| Formula | Symmetry | Case | Theory | Remark | Result | measured |
|---|---|---|---|---|---|---|
| Ti<sub>3</sub>Ni<sub>3</sub>Al<sub>2</sub> | No. 6 | -1% uniaxial strain along [001] | DFT (r2SCAN) | - | DOS near E<sub>F</sub> (about ±0.2 eV) 0.823 states/eV per atom | - |
| CaCrO<sub>4</sub> | No. 141 | +1.5% biaxial strain in the (001) plane | DFT (PBE) | doubtful | hole conductivity effective mass (directional harmonic mean) 5.393 m_0 | - |
| Y<sub>2</sub>PdInPb<sub>4</sub> | No. 123 | - | PET-OMAD-S (machine-learned potential) | - | G<sub>VRH</sub> 16.43 GPa; Hill-averaged Young's modulus 45.29 GPa; elastic stiffness coefficient c<sub>11</sub> 75.11 GPa; elastic stiffness coefficient c<sub>12</sub> 64.65 GPa; elastic stiffness coefficient c<sub>13</sub> 49.32 GPa; elastic stiffness coefficient c<sub>33</sub> 83.74 GPa | - |
| Ag<sub>2</sub>InAlO<sub>4</sub> | No. 2 | P-1 order | SevenNet-l3i5 (machine-learned potential) | - | average volume per atom 13 Å3/atom | - |
| Ba<sub>2</sub>SrTi<sub>3</sub>O<sub>9</sub> | No. 99 | - | DFT (r2SCAN) | - | effective mass of electrons 0.64 m_0 | - |
| Na<sub>2</sub>TaNbO<sub>6</sub> | No. 123 | -1.5% uniaxial strain along [100] | DFT (PBEsol) | doubtful | hole conductivity effective mass (directional harmonic mean) 1.635 m_0 | - |
| rock-salt LiCl | No. 225 | +3% biaxial strain in the (111) plane, other dimensions held | SevenNet-0 (machine-learned potential) | - | E<sub>strain</sub> 8.457 meV per atom; half-trace of the in-plane stress tensor (compression negative) 2.413 GPa | - |
| InSbSTe<sub>2</sub> | - | free-standing 2D crystal, on the lattice of BiSbSTe2 | LAK | doubtful | EA 5.4 eV | - |
| Nb<sub>2</sub>CAs MAX phase | No. 194 | +1.2% biaxial strain in the (0001) plane | DFT (r2SCAN) | - | lattice parameter along the a axis 3.385 angstrom; lattice constant c 11.76 angstrom; theoretical density 7.763 g/cc; average nearest-neighbor distance ⟨d<sub>NN</sub>⟩ 2.354 angstrom; shortest As nearest-neighbour distance 2.680 angstrom; maximum first-shell bond length around arsenic 2.680 angstrom | unstrained Nb2CAs (P63/mmc): a = 3.324 Å (powder, X-ray diffraction), density 8.05 g/cm³ |
| SrHfSb<sub>2</sub>S<sub>2</sub> | No. 99 | - | DFT (PBE) | - | formation energy -1.0 eV per atom | - |
| epsilon-FeSi | No. 198 | - | DFT (PBEsol) | - | average volume per atom 11 Å3/atom | - |
| hcp Hf | - | - | DFT (PBEsol) | - | DOS near E<sub>F</sub> (about ±0.2 eV) 0.819 states/eV per atom | - |
| BaSrLaRuO<sub>6</sub> | No. 146 | -1.5% biaxial strain in the (0001) plane | SevenNet-l3i5+D3(BJ) (machine-learned potential) | - | E<sub>strain</sub> 4.465 meV per atom; half-trace of the in-plane stress tensor (compression negative) -3.040 GPa | - |
| TaTiCN | No. 123 | - | DFT (r2SCAN) | - | DOS near E<sub>F</sub> (about ±0.2 eV) 0.333 states/eV per atom; mean magnitude of the group velocity on the Fermi surface 8.328 10⁵ m/s | - |
| MgZnSSe | No. 160 | - | DFT (PBEsol) | - | calculated electronic band gap 0.6 eV | - |
| Mo<sub>3</sub>InTe<sub>3</sub> | No. 176 | +3% biaxial strain in the (0001) plane | DFT (r2SCAN) | - | E<sub>strain</sub> 7.327 meV per atom; half-trace of the in-plane stress tensor (compression negative) 1.385 GPa | - |
| MoTe2 | - | sheet, +1.2% biaxial strain in its plane | Stillinger-Weber (force field) | without LO-TO splitting | highest phonon wavenumber at q = 0 (without LO–TO splitting) 332 cm^-1 | - |
| ZrTiN<sub>2</sub> | No. 65 | -1% biaxial strain in the (010) plane | DFT-LDA | - | DOS near E<sub>F</sub> (about ±0.4 eV) 0.380 states/eV per atom | - |
| Sn<sub>2</sub>GeSiO<sub>8</sub> | No. 5 | -1% biaxial strain in the (001) plane | DFT (PBE) | doubtful | hole conductivity effective mass (directional harmonic mean) 4.059 m_0 | - |
| IrPt3GeSi3 | Pm | - | PW91 | doubtful: it includes the strain energy of another functional's geometry | formation energy -0.6 eV per atom | - |
| fluorite-type Al<sub>2</sub>Cu | - | - | BLYP | - | min. optical phonon freq. at Γ (imag. as negative) 242.4 cm^-1 | - |
| ScPbPBr<sub>2</sub> | No. 187 | - | DFT-LDA | - | effective mass of electrons 0.32 m_0 | - |
| In<sub>2</sub>AlP<sub>2</sub>As | No. 156 | - | DFT (r2SCAN) | - | calculated electronic band gap 1.1 eV | - |
| Cd<sub>2</sub>GaTaAs<sub>4</sub> | No. 25 | - | rev-vdW-DF2 | - | average volume per atom 27 Å3/atom | - |